Sr2DyMoO6 (space group No. 14) was studied in DFT-HSE06 (remark: 4f levels left out), where its calculated E_gap equals 1.18 eV.

Zr3InC2 MAX phase was studied in r²SCAN, for the best-conducting or the mean polarisation (remark: above a zero of ε1 at 1.27 eV that is too damped to count), where its lowest plasmon energy for the most conductive or the average polarisation equals 15.96 eV.

Within DFT-HSE06, Cd3Nb6O11 (space group No. 164) is found to have a calculated E_gap of 1.20 eV.

Within r²SCAN+rVV10, SnSi7 (space group No. 215) is found to have a density of 3.03 g/cm³, a ΔE vs. competing phases of 78 meV per atom and a cohesion energy of 4.57 eV atom⁻¹.

Within DFT-r2SCAN, Mg2CdZn2Te5 (space group No. 5) is found to have an optical dielectric constant calculated with r2SCAN of 6.45.

Ta5W5Mo2 (space group No. 123) was studied in DFT-r2SCAN, where its bulk modulus equals 263 GPa.

ThNi2P2 (space group P4/nmm) was studied in r²SCAN+rVV10, with independent particles, where its k_film(365 nm) equals 2.26 and its film refractive index at 365 nm equals 2.93.

BaAu2GeSe4 (space group No. 23) was studied in r²SCAN with independent particles and HSE06's gap, at long wavelengths, where its static birefringence Δn (IPA) equals 0.218 and its static refractive index in the independent-particle approximation equals 2.63.

PON (space group I212121) (temperature: 300, mass of: O, mass: 64.0) was studied in Boltzmann equation in the hybrid HSE06, with O's mass set to 64, where its ⟨κ_l⟩ (300 K, BTE, HSE06, one element assigned a different mass) equals 27.10 W m-1 K-1, its largest principal value of the HSE06 BTE lattice thermal conductivity tensor at 300 K after mass substitution on one element equals 33.09 W m-1 K-1, its smallest eigenvalue of κ_lat (HSE06, phonon BTE, T = 300 K, one element's mass altered) equals 23.61 W m-1 K-1, its lattice thermal conductivity anisotropy ratio κ_max/κ_min at 300 K (BTE, HSE06, one element's mass changed) equals 1.40, its mean lattice thermal conductivity κ_l at 300 K from HSE06 Boltzmann transport, with all elements monoisotopic and one assigned a different mass equals 27.16 W m-1 K-1 and its average phonon linewidth-to-frequency ratio at 300 K from the HSE06 Boltzmann transport equation with the mass of one element altered equals 0.69 %.

Within PBE0, CsAuF4 (space group No. 71) (remark: without LO-TO splitting) is found to have a highest Γ-point phonon frequency of 599 cm-1.

Within a model fitted to full electron-phonon transport (PBEsol, on bands fitted to HSE06's), calcite-type ScBO3 is found to have a highest direction-averaged electron power factor (PF), modelled by a fit to full matrix elements of 11 μW/(cm K²).

Within HSE06 with spin-orbit coupling where it matters, averaged at 300 K, over all directions, GaAl3N4 (space group No. 31) is found to have a ⟨m_h*⟩ (HSE06) of 1.08 m₀.

Within the Boltzmann equation for a metal (r²SCAN, scaled by Ziman's formula, with PBEsol's spin-orbit correction), WReCoB2 (space group Imm2) (spin-orbit: if heavy) is found to have a r2SCAN Ziman electron-phonon resistivity at 77 K, SOC-corrected where applicable of 4.49 uOhm cm.

carlfriesite (CaTe3O8) was studied in r²SCAN+rVV10, where its shear modulus μ equals 51 GPa and its Young's modulus equals 126 GPa.

Within phonons alone in r²SCAN, at 300 K, YZrNi2 (space group No. 38) (spin-orbit: if heavy) is found to have a phonon-limited electrical resistivity at 300 K (r2SCAN, including any spin-orbit correction) of 38.20 uOhm cm and an electron λ_mfp (300 K, r2SCAN, any SOC correction applied) of 3.6 nm.

Within DFT-r2SCAN, CdAl4As4S (space group R3m) is found to have a lattice thermal conductivity along the a axis at 300 K from the Boltzmann transport equation with r2SCAN of 25.44 W m-1 K-1, a lattice thermal conductivity along the b axis at 300 K (BTE, r2SCAN) of 25.44 W m-1 K-1, a phonon thermal conductivity along the c axis at 300 K from r2SCAN Boltzmann transport calculations of 8.52 W m-1 K-1, a mean free path above which phonons carry half of the heat at 300 K (Boltzmann transport, r²SCAN) of 93.2 nm, a direction-averaged phonon thermal conductivity of the isotopically pure crystal at 300 K from the Boltzmann transport equation with r2SCAN of 20.04 W m-1 K-1 and a four-phonon scattering rate of heat-carrying phonons normalized to their total rate at 300 K (Boltzmann equation, r2SCAN functional) of 14.6 %.

CuIrO4 (space group No. 65) was studied in r²SCAN+DMFT at 600 K (remark: with mostly assumed scattering), where its κ_e(600 K) from paramagnetic DMFT equals 7.8 W m-1 K-1.

Within Boltzmann equation in r²SCAN+U, with Li's mass set to 2, Li4CrSbO6 (space group C2) (temperature: 300, mass of: Li, mass: 2.0) (remark: without scattering by spins) is found to have a Tr(κ_ph)/3 at T = 300 K from the phonon Boltzmann equation at the r2SCAN+U level, with one atomic species assigned a different mass of 6.87 W m-1 K-1, a phonon thermal conductivity κ_ph in the best heat-conducting direction at 300 K with the mass of one atomic species altered (Boltzmann transport, r2SCAN with a Hubbard U correction) of 8.08 W m-1 K-1, a κ_lat along the lowest-conductivity axis (T = 300 K, BTE, r²SCAN+U, mass of one atomic species changed) of 4.51 W m-1 K-1, a r²SCAN+U Boltzmann-transport phonon thermal conductivity anisotropy factor (maximum/minimum) at 300 K with one element's atomic mass altered of 1.79, a directionally averaged lattice thermal conductivity of the isotopically pure crystal at 300 K from the Boltzmann transport equation using r²SCAN+U, with an altered atomic mass for one element of 6.89 W m-1 K-1 and an a-axis lattice thermal conductivity at 300 K (BTE, r2SCAN+U, atomic mass of one element modified) of 8.05 W m-1 K-1.

BaCa2O3 (space group No. 164) was studied in DFT-r2SCAN, where its LTC in the direction of easiest heat flow at 300 K from the phonon Boltzmann equation at the r2SCAN level equals 4.33 W m-1 K-1.

Within DFT-r2SCAN, AgCuZnSnTe4 (space group No. 82) is found to have a density of 5.92 g/cm³, a ΔE vs. competing phases of 5 meV per atom and a cohesion energy of 2.84 eV atom⁻¹.

ThCr2Si2-type SmCo2P2 was studied in DFT-r2SCAN, where its formation energy from the elements equals -1.02 eV atom⁻¹.

Within r²SCAN, from the optical spectrum, HfTiZnN (space group No. 186) is found to have a plasma frequency of the Drude term of 3.63 eV.

Within r²SCAN+rVV10, BaYAgTe3 (space group No. 63) is found to have a V/N of 32.2 Å³ per atom. Measurements on it find a volume of 31.42 Å³/atom (diffraction).

RbInTe2 (space group No. 140) (temperature: 900, carriers: electrons, doping: 19) was studied in DFT-r2SCAN, where its AMSET-calculated n-type mobility at 900 K along the axis with the second-highest mobility equals 16 cm²/Vs, its fraction of electron scattering due to polar phonons in the pure crystal at 900 K equals 98 %, its polar optical phonon scattering rate of electrons in the pure crystal at 900 K equals 232.5 per ps, its μ_n from AMSET at 900 K and 10¹⁹ electrons/cm³ equals 17 cm²/Vs, its electrical conductivity at an electron concentration of 10¹⁹ cm⁻³ and 900 K (AMSET) equals 27 S/cm and its AMSET power factor at 900 K and optimal electron doping along the most favourable axis equals 13.9 μW/(cm K²).